Computed values

Formula; Symmetry; Case; experiment; Method; Remark; Result
CdS₂Zn; P3m1, trigonal; -; -; MACE-MPA-0 (machine-learned potential); -; C44 18.02 GPa
rock-salt niobium(IV) carbide; Fm3̄m, cubic; -; C44 150 GPa (rock salt, single crystal), Poisson's ratio 0.227, Debye temperature 742 K (from elastic constants, per gram-atom of alloy); PBE; -; "C44 173.9 GPa; ν (Hill average) 0.220; polycrystalline longitudinal elastic wave velocity vl 8.687 km/s; speed of sound (shear waves, polycrystal) 5.204 km/s; elastic-constant Debye temperature TD 762.1 K"
ZnSiN2; P3m1; -; -; MACE-MPA-0 (machine-learned potential); -; "C44 63.24 GPa; ν (Hill average) 0.276; polycrystalline longitudinal elastic wave velocity vl 7.784 km/s; speed of sound (shear waves, polycrystal) 4.331 km/s; elastic-constant Debye temperature TD 648.5 K"
hexagonal tungstic oxide; P6/mmm, hexagonal; -; WO3 (phase not stated): Debye temperature 380 K (1 to 55 K, calorimetric, heat capacity); PET-OMAD-S (machine-learned potential); -; "C44 56.90 GPa; ν (Hill average) 0.240; polycrystalline longitudinal elastic wave velocity vl 7.132 km/s; speed of sound (shear waves, polycrystal) 4.170 km/s; elastic-constant Debye temperature TD 557.6 K"
GeNi₂Pt₂Si; P6̄m2, hexagonal; -; -; MACE-MPA-0 (machine-learned potential); -; C44 31.00 GPa
BiNa₆Sb; P6̄m2, hexagonal; -; -; PET-MAD-S 1.6 (machine-learned potential); -; "C44 6.12 GPa; ν (Hill average) 0.272; polycrystalline longitudinal elastic wave velocity vl 3.236 km/s; speed of sound (shear waves, polycrystal) 1.811 km/s; elastic-constant Debye temperature TD 193.4 K"
AsAu₃Ca₃PSb; P6̄, hexagonal; -; -; MACE-MPA-0 (machine-learned potential); -; C44 26.91 GPa
wurtzite GaAs; P63mc; -; "GaAs (F-43m): Poisson's ratio 0.24, longitudinal speed of sound 5.15 km/s (acoustic velocity for backward Brillouin scattering), transverse speed of sound 3.35 km/s (single crystal, 300 K, piezoelectrically active shear mode); GaAs (phase not stated): Knoop hardness 750 kgf/mm², or 7.35 GPa (single crystal, 25 g indentation load), Debye temperature 345 K (listed as high-temperature value)"; optB88-vdW; doubtful; "C44 27.61 GPa; ν (Hill average) 0.243; Vickers hardness (empirical model) 5.360 GPa; polycrystalline longitudinal elastic wave velocity vl 4.590 km/s; speed of sound (shear waves, polycrystal) 2.675 km/s; elastic-constant Debye temperature TD 305.4 K"
AlInSb₂; P3m1, trigonal; -; -; PET-OMAD-S (machine-learned potential); -; "C44 19.76 GPa; ν (Hill average) 0.293; Vickers hardness (empirical model) 3.335 GPa; polycrystalline longitudinal elastic wave velocity vl 3.870 km/s; speed of sound (shear waves, polycrystal) 2.093 km/s; elastic-constant Debye temperature TD 219.7 K"
Cd₂MgSe₈Zn₅; P3m1, trigonal; -; -; SevenNet-0 (machine-learned potential); -; C44 14.35 GPa
GaMnOsPt; R3m, rhombohedral; -; -; PET-OMat-S (machine-learned potential); -; "C44 61.37 GPa; ν (Hill average) 0.342; polycrystalline longitudinal elastic wave velocity vl 4.498 km/s; speed of sound (shear waves, polycrystal) 2.203 km/s; elastic-constant Debye temperature TD 303.1 K"
InN₅Y₄; R3̄m, rhombohedral; -; -; MACE-MPA-0 (machine-learned potential); -; "C44 88.20 GPa; ν (Hill average) 0.238; polycrystalline longitudinal elastic wave velocity vl 6.790 km/s; speed of sound (shear waves, polycrystal) 3.982 km/s; elastic-constant Debye temperature TD 539.3 K"
Y2Sc4AlN7; R3m; -; -; PET-OMat-S (machine-learned potential); -; "C44 121.6 GPa; ν (Hill average) 0.226; polycrystalline longitudinal elastic wave velocity vl 8.518 km/s; speed of sound (shear waves, polycrystal) 5.068 km/s; elastic-constant Debye temperature TD 730.0 K"
InSb3Se2Te4; R3m; -; -; SevenNet-0+D3(BJ) (machine-learned potential); -; "C44 9.27 GPa; ν (Hill average) 0.404"
Hg₃SeTe₂; I4̄m2, tetragonal; -; -; PBEsol; -; "C44 19.82 GPa; ν (Hill average) 0.360; polycrystalline longitudinal elastic wave velocity vl 2.821 km/s; speed of sound (shear waves, polycrystal) 1.319 km/s; elastic-constant Debye temperature TD 138.3 K"
indium(III) nitride; -; -; "nanoindentation hardness 8.8 GPa (295 K, nanoindentation on the basal faces), Debye temperature 660 K (wurtzite, calorimetric, calorimetry); InN (P63mc): C44 55 GPa (film, grazing-incidence inelastic x-ray scattering)"; PBE; -; "C44 46.34 GPa; ν (Hill average) 0.311; Vickers hardness (empirical model) 7.914 GPa; polycrystalline longitudinal elastic wave velocity vl 5.363 km/s; speed of sound (shear waves, polycrystal) 2.808 km/s; elastic-constant Debye temperature TD 370.4 K"
AlN₃ScY; P3m1, trigonal; with the lattice vectors of ScInAlN₃; -; PET-MAD-S 1.6 (machine-learned potential); -; C44 165.1 GPa
Ba2ZrRuO6; Fm-3m; on the lattice of Ba2TiRuO6; -; PBEsol; -; "C44 90.92 GPa; largest on-site spin moment 1.010 Bohr magnetons; ν (Hill average) 0.293; polycrystalline longitudinal elastic wave velocity vl 7.343 km/s; speed of sound (shear waves, polycrystal) 3.974 km/s; elastic-constant Debye temperature TD 568.9 K"
B2 AlRu; Pm-3m; -; Poisson's ratio 0.28 (polycrystal, experimental column of Table 8); PW91; -; "C44 121.7 GPa; ν (Hill average) 0.281; polycrystalline longitudinal elastic wave velocity vl 6.632 km/s; speed of sound (shear waves, polycrystal) 3.661 km/s; elastic-constant Debye temperature TD 509.2 K"
BaCaMn2O6; P4/mmm; -; -; CHGNet 0.3.0 (machine-learned potential); not the ground state; "C44 48.54 GPa; ν (Hill average) 0.395; polycrystalline longitudinal elastic wave velocity vl 5.099 km/s; speed of sound (shear waves, polycrystal) 2.121 km/s; elastic-constant Debye temperature TD 311.9 K"
N₈Si₅Zr; R3̄m, rhombohedral; -; -; SevenNet-l3i5+D3(BJ) (machine-learned potential); -; "C44 164.7 GPa; ν (Hill average) 0.237; polycrystalline longitudinal elastic wave velocity vl 10.60 km/s; speed of sound (shear waves, polycrystal) 6.221 km/s; elastic-constant Debye temperature TD 981.4 K"
CGeSiZr; R3m, rhombohedral; -; -; PET-OMAD-S (machine-learned potential); -; "C44 10.22 GPa; ν (Hill average) 0.413; polycrystalline longitudinal elastic wave velocity vl 5.448 km/s; speed of sound (shear waves, polycrystal) 2.099 km/s; elastic-constant Debye temperature TD 268.7 K"
INb₂Se₈; I422, tetragonal; -; -; PET-OMat-S (machine-learned potential); -; "C44 1.63 GPa; ν (Hill average) 0.330"
Mo₂N₅W₃; P6̄m2, hexagonal; -; -; PET-MAD-S 1.6 (machine-learned potential); -; "C44 75.27 GPa; ν (Hill average) 0.336; polycrystalline longitudinal elastic wave velocity vl 5.938 km/s; speed of sound (shear waves, polycrystal) 2.954 km/s; elastic-constant Debye temperature TD 456.3 K"